Computed values

At the DFT (PBEsol) level, SrLi$_{2}$PtPb in I4mm shows a density of electronic states g(E) within roughly 0.2 eV on either side of the Fermi level of 0.399 states/eV per atom, a G$_{VRH}$ of 19.62 GPa, a Hill-averaged Young's modulus of 50.23 GPa, a C$_{11}$ of 52.77 GPa, a C$_{12}$ of 29.35 GPa and a C$_{13}$ of 31.10 GPa. According to SevenNet-l3i5+D3(BJ) (machine-learned potential), wurtzite BeS in P63mc (-1.5% biaxial strain in the (11-20) plane) (remark: without LO-TO splitting) has a highest optical phonon frequency at Γ of 567 cm⁻¹. According to PBEsol+D3(BJ), MgCd$_{3}$S$_{2}$Se$_{2}$ in R3m (at 6 GPa) has a calculated electronic band gap of 0.9 eV. At the AFQMC level, Sr$_{2}$GaO$_{3}$H in I4mm shows an E$_{coh}$ of 4.637 eV/atom. At the evGW@r2SCAN level, CdHg$_{2}$ZnS$_{4}$ in Cm (uniaxial strain ε = -0.5% along [100]) shows a calculated minimum vertical band gap of 1.389 eV. According to HSE06 hybrid DFT, ThCr2Si2-type BaRh$_{2}$As$_{2}$ in I4/mmm (remark: doubtful: it includes the strain energy of another functional's geometry) has a ΔE$_{f}$ of -1.0 eV/atom. At the evGW0@PBEsol level, thallium niobate in P4mm shows a calculated electronic band gap of 3.4 eV. According to MACE-MPA-0 (machine-learned potential), LaYPt$_{2}$ in Amm2 ((001) in-plane biaxial strain of +0.8%) has a mean atomic volume of 24 Å³/atom. According to rVV10, Mn$_{3}$VSe$_{8}$ in P-3m1 has a B$_{0}$ of 39 GPa. At the r2SCAN+rVV10 level, Cd$_{2}$Si$_{2}$BiAs$_{3}$ in C2 shows a mean atomic volume of 26 Å³/atom. At the r2SCAN meta-GGA level, MgZn$_{5}$ in P-6m2 shows a volumetric mass density of 6.344 g/cm3, a mean distance to the closest neighbouring atom of 2.691 angstrom, a lattice parameter a of 2.860 angstrom, a c-axis length of 12.97 angstrom and an average Zn-site bond length (12 nearest neighbors) of 2.779 angstrom. At the r2SCAN+D3(BJ)+SOC level, LuIr in P63/mmc (+1.2% uniaxial strain along [0001]) shows a density of electronic states g(E) within roughly 0.2 eV on either side of the Fermi level of 0.722 states/eV per atom, a ⟨v$_{F}$⟩ of 4.040 10⁵ m/s, a strain-induced change in total energy of 1.119 meV per atom and a σ$_{uniaxial}$ (tensile > 0) of 1.448 GPa. According to DFT (PBEsol), Ta$_{3}$In$_{3}$Al$_{2}$ in P-62m has a B$_{0}$ of 129 GPa. At the r2SCAN meta-GGA level, Rb$_{2}$TeCl$_{4}$I$_{2}$ in I4/m shows a volumetric mass density of 3.507 g/cm3, a mean distance to the closest neighbouring atom of 2.841 angstrom, a lattice parameter a of 7.742 angstrom, a c-axis length of 10.97 angstrom and an average Rb-site bond length (12 nearest neighbors) of 3.903 angstrom. At the DFT-LDA level, Zn2Sn2SbP3 in C2 shows a ΔE$_{f}$ of -0.1 eV/atom. At the DFT (PBEsol) level, IrAl$_{6}$Si$_{2}$ in P-62m shows an intrinsic resistivity at 300 K of 13 μΩ-cm. At the PET-OMAD-S (machine-learned potential) level, Ga$_{2}$NP in Pmn2$_{1}$ shows a ΔE$_{f}$ of -0.3 eV/atom. According to DFT (PBEsol), Sr$_{4}$Zn in I4/mmm has a ΔE$_{f}$ of -0.1 eV/atom. According to DFT-LDA, CaBi$_{2}$S$_{3}$O in Cm has a ΔE$_{f}$ of -1.1 eV/atom. According to HSE06 hybrid DFT, CsKPdGe2 in P-6m2 (+2% biaxial strain in the (10-10) plane, other dimensions held) has a mean distance to the closest neighbouring atom of 2.805 angstrom, a shortest center-to-vertex distance in the Cs coordination polyhedron of 3.493 angstrom and a longest Cs–neighbour distance in the first coordination sphere of 3.519 angstrom. At the r2SCAN meta-GGA level, NiWO4 in P2/c (remark: not the ground state) shows a lowest ω$_{opt}$(Γ) (< 0 if imaginary) of 96.28 cm⁻¹. According to PET-OMat-S (machine-learned potential), MgScPt in I4mm has a lowest ω$_{opt}$(Γ) (< 0 if imaginary) of 138.9 cm⁻¹. At the PET-OMAD-S (machine-learned potential) level, aluminum monotelluride in Fm-3m (uniaxial strain ε = -0.75% along [001]) shows a lowest ω$_{opt}$(Γ) (< 0 if imaginary) of 155.9 cm⁻¹. According to HSE06 hybrid DFT, ordered Al$_{0.25}$In$_{0.75}$P in P-43m (ε = -3% along [111], all other strain components zero) has a calculated minimum vertical band gap of 2.103 eV. Measurements on Al0.25In0.75P (alloy, P63mc) find a band gap of 2.05 eV (nanostructure, 300 K, cathodoluminescence).